Simulation summary

trigonal Hg3Te2Se (P3112) by r2SCAN+rVV10 => volume 29.3 Å³/atom
monoclinic Ti4VO5 (C2/m), spin polarisation off by r²SCAN => volume 10.5 Å³/atom
cubic MnO (manganese(II) oxide) (Fm-3m) by r2SCAN+U => volume 11.0 Å³/atom; vs lab value: MnO (P63mc): volume 13.26 Å³/atom (diffraction)
orthorhombic Lu4NiGa (Imm2), spin polarisation off by r²SCAN => volume 22.9 Å³/atom
orthorhombic TiAu2 (Immm) by r²SCAN => volume 16.9 Å³/atom; vs lab value: TiAu2 (I4/mmm): volume 16.74 Å³/atom (diffraction)
monoclinic NaPb2PdF11 (C2/m) by r²SCAN => volume 15.8 Å³/atom
K2LiInF6 (Fm-3m) by r²SCAN => volume 13.8 Å³/atom
monoclinic Sr2V3O9 (P21) by r2SCAN+rVV10 => volume 13.3 Å³/atom
monoclinic NdPbSb3 (C2/m) by r2SCAN+rVV10 => volume 30.2 Å³/atom
triclinic SeOBr2 (selenium oxybromide) (P-1) by r2SCAN+D4 => volume 28.4 Å³/atom
orthorhombic NaSnPS (I212121) by r2SCAN+rVV10 => volume 25.9 Å³/atom
rhombohedral La2Hf2Ta2N5 (R-3m) by r²SCAN => volume 14.0 Å³/atom
cubic ZnAl2S4 (zinc thioaluminate) (Fd-3m) by r²SCAN => volume 17.9 Å³/atom; vs lab value: volume 17.88 Å³/atom (diffraction)
monoclinic Ti2O2F (C2/c) by r2SCAN+U => volume 11.6 Å³/atom
hexagonal Ba2SrSi3O9 (P63/m) by r²SCAN => volume 15.9 Å³/atom
TlZnPS4 (I222) by r2SCAN+rVV10 => volume 24.8 Å³/atom
monoclinic LiMnOCl (C2/m) by r²SCAN => volume 13.3 Å³/atom
hexagonal YbIrAs (P-62m), spin polarisation off by r²SCAN => volume 17.9 Å³/atom
alpha-Sn (Fd-3m) by r²SCAN => volume 35.4 Å³/atom; vs lab value: volume 34.19 Å³/atom (diffraction)
cubic NiSe2 (nickel diselenide) (Pa-3), spin polarisation off by r2SCAN+rVV10 => volume 17.0 Å³/atom; vs lab value: NiSe2 (Pa-3): volume 17.65 Å³/atom (diffraction)
orthorhombic Sc2BeGeSi (Cmmm) by r²SCAN => volume 16.6 Å³/atom
orthorhombic MgCoGa2 (Cmcm) by r²SCAN => volume 15.2 Å³/atom
monoclinic KSb (P21/c) by r²SCAN => volume 38.6 Å³/atom; vs lab value: volume 37.95 Å³/atom (diffraction)
KB5O6(OH)4 (Aea2) by r2SCAN+rVV10 => volume 13.3 Å³/atom; vs lab value: KB5O6(OH)4 (P21/c): volume 10.09 Å³/atom (293 K, diffraction)